rhombohedral Sb [R-3m], +2% (0001) biaxial strain / r2SCAN meta-GGA / mean atomic volume: 32.0 Å3/atom [observed: unstrained Sb (R-3m): volume = 29.99 Å³/atom (78 K, diffraction)]
C3 Mo2 Ta1 [P-6m2], -0.8% [0001] uniaxial strain / DFT (PBE) / mean atomic volume: 10.8 Å3/atom
Cl3 K2 Na1 [P-3m1], +1.2% (0001) biaxial strain / r2SCAN+D3(BJ) / mean atomic volume: 27.3 Å3/atom
Si2 Sr1 [P4_132], -4.5% (111) biaxial strain / DFT (PBEsol) / mean atomic volume: 21.4 Å3/atom [observed: unstrained Si2 Sr1 (P4132): volume = 23.26 Å³/atom (diffraction)]
B1 In1 N2 [P3m1] / DFT (PBE) / mean atomic volume: 10.7 Å3/atom
Nb1 S8 W3 [P-6m2], +2.4% (0001) biaxial strain / PBE+D3(BJ) / mean atomic volume: 18.4 Å3/atom
Bi2 Pb1 Si1 [R3m] / SCAN / mean atomic volume: 35.6 Å3/atom
β′-ZnCu / DFT (PBE) / mean atomic volume: 13.1 Å3/atom [observed: volume = 12.77 Å³/atom (diffraction)]